1. Mg2FeCu3 in R-3m: TASK (remark: not the ground state) DOS near E$_F$ (about ±0.2 eV) 0.502 states/eV per atom, spin polarization ratio near the Fermi energy -26.69 %, largest single-site spin moment (m$_{max}$) 3.033 Bohr magnetons
2. CdPb$_2$S$_4$Sn in Cmmm, No. 65: optB88-vdW (remark: doubtful: it includes the strain energy of another functional's geometry) E$_f$ -0.70 eV per atom
3. sodium niobate in Pm$\bar{3}$m, No. 221: HSE06 hybrid DFT (remark: doubtful) directionally averaged hole effective mass (harmonic mean) 1.490 mₑ
4. ordered CoNiSn$_{0.5}$Ge$_{0.5}$ in Pmc2$_1$, No. 26: DFT (PBEsol) DOS near E$_F$ (about ±0.4 eV) 0.976 states/eV per atom, spin polarization ratio near the Fermi energy -21.81 %, largest single-site spin moment (m$_{max}$) 0.357 Bohr magnetons
5. AlCu$_3$Ti in R$\bar{3}$m, No. 166, R$\bar{3}$m-ordered, unlike-pair fraction 57%: SevenNet-0 (machine-learned potential) Voigt–Reuss–Hill shear modulus 20.05 GPa, E$_{Hill}$ 57.46 GPa, ω$_{max}$(Γ) of the simulation cell 294.2 cm-1, Poisson's ratio (Hill) 0.433, longitudinal acoustic velocity (polycrystalline average) 5.039 km s⁻¹, transverse elastic wave velocity in the polycrystal 1.737 km s⁻¹
6. La$_2$MnNi$_3$Pb$_4$ in P$\bar{4}$m2, No. 115: HSE06 hybrid DFT (remark: not the ground state) DOS near E$_F$ (about ±0.2 eV) 0.419 states/eV per atom, largest single-site spin moment (m$_{max}$) 4.452 Bohr magnetons
7. ordered Ta$_{0.5}$Nb$_{0.5}$Pd$_2$ in Cmmm, No. 65, (001) plane strained biaxially by +2%: r2SCAN meta-GGA V/N 16.3 Å3/atom
8. sulphur dioxide in Aea2, No. 41, uniaxial strain ε = -2% along [010]: G0W0+BSE E$_b$ (lowest direct exciton) 4.084 eV, lowest bright exciton energy 3.532 eV, n(589 nm) with excitonic effects 1.522 [experiment: SO2 (Aea2): refractive index 1.48 (film, at 670 nm, 85 K, two-angle laser interferometry)]
9. Ge$_2$LaMnPt in I$\bar{4}$m2, No. 119: r2SCAN meta-GGA V/N 19.5 Å3/atom
10. kesterite-type CZTS, at p = 8 GPa: r2SCAN meta-GGA V/N 18.2 Å3/atom [experiment: Cu2ZnSnS4 (I-4) at ambient pressure: volume 20.02 Å³/atom (293 K, diffraction)]
11. Ca$_2$Fe$_2$N$_3$ in C2/m, No. 12: SCAN+rVV10 (remark: doubtful: it includes the strain energy of another functional's geometry) E$_f$ -0.58 eV per atom
12. F$_2$OPu$_2$S in P$\bar{4}$m2, No. 115, P$\bar{4}$m2-ordered, unlike-pair fraction 33%: r2SCAN meta-GGA (remark: doubtful) DOS near E$_F$ (about ±0.4 eV) 0.706 states/eV per atom, spin polarization ratio near the Fermi energy 100 %
13. Ta2Co9Ni in P4/mmm: r2SCAN meta-GGA (remark: without LO-TO splitting) maximum zone-center phonon frequency (no LO-TO splitting) 276 cm-1
14. CSe2 in Cmce, at 3 GPa: DFT-LDA calculated minimum direct band gap 1.418 eV
15. NbPt$_3$S$_8$ in P$\bar{3}$m1, No. 164, (0001) plane strained biaxially by +1.2%: rev-vdW-DF2 V/N 18.9 Å3/atom
16. Au7Cu2 in C2/m: BEEF-vdW V/N 17.3 Å3/atom
17. ordered Hf$_{0.75}$Zr$_{0.25}$PdGe in Pm, No. 6, (001) plane strained biaxially by +1%: r2SCAN meta-GGA V/N 17.1 Å3/atom
18. PdSb$_2$U in P4/nmm, No. 129: DFT (PBEsol) (remark: not the ground state) net magnetic moment μ 0.42 μB/atom
19. Ba4Ga6O12S in I-43m: SevenNet-l3i5+D3(BJ) (machine-learned potential) (remark: without LO-TO splitting) maximum zone-center phonon frequency (no LO-TO splitting) 783 cm-1
20. SrCuMnGe2 in I-4m2: MACE-MPA-0 (machine-learned potential) V/N 19.6 Å3/atom
21. CrO2Cl2 in P21: rev-vdW-DF2 calculated minimum direct band gap 2.186 eV
22. Al$_3$CoRh$_2$ in P4/mmm, No. 123: PET-OMat-S (machine-learned potential) V/N 12.9 Å3/atom
23. Ag$_2$AsS$_4$Sc in P2/m, No. 10: HSE06 hybrid DFT V/N 19.2 Å3/atom
24. ordered BeSiP$_{1.5}$Sb$_{0.5}$ in C2, No. 5: r2SCAN meta-GGA calculated density 3.256 g cm⁻³, average nearest-neighbor distance 2.229 Å, unit-cell edge length a 11.74 Å, lattice constant b 5.286 Å, c-axis lattice parameter 5.297 Å, lattice parameter β (conventional cell) 116.3 deg
25. Ba$_2$CaS$_6$Ta in C2/m, No. 12: DFT (PBEsol) E$_f$ -1.58 eV per atom
26. CoHfMnRh in F$\bar{4}$3m, No. 216, uniaxial strain ε = -0.5% along [001]: MACE-MPA-0 (machine-learned potential) E$_{strain}$ 0.106 meV per atom, uniaxial tensile stress (negative in compression) -0.457 GPa
27. ordered Si$_{0.25}$Ge$_{0.75}$ in P3m1, No. 156, (0001) plane strained biaxially by +1.5%: Tersoff (force field) V/N 22.5 Å3/atom
28. Al$_3$As$_6$Ga$_4$N in R3m, No. 160: GW (G0W0@HSE06) calculated minimum direct band gap 0.639 eV
29. Ba2PdNiSb2 in P-6m2: MACE-MPA-0 (machine-learned potential) lowest optical-branch frequency at the BZ center (negative for an imaginary mode) 50.25 cm-1
30. FeMg$_2$O$_6$Ru in R3, No. 146, R3-ordered, unlike-pair fraction 23%: r2SCAN meta-GGA (remark: doubtful) net magnetic moment μ 0.50 μB/atom
31. AgHfZr in I4mm, No. 107: DFT-LDA V/N 19.6 Å3/atom
32. Al$_2$CoO$_8$Te in Cmmm, No. 65: SevenNet-l3i5 (machine-learned potential) Voigt–Reuss–Hill shear modulus 80.32 GPa, E$_{Hill}$ 208.3 GPa, Poisson's ratio (Hill) 0.297, longitudinal acoustic velocity (polycrystalline average) 7.386 km s⁻¹, transverse elastic wave velocity in the polycrystal 3.971 km s⁻¹, θ$_D$ from elastic constants 612.5 K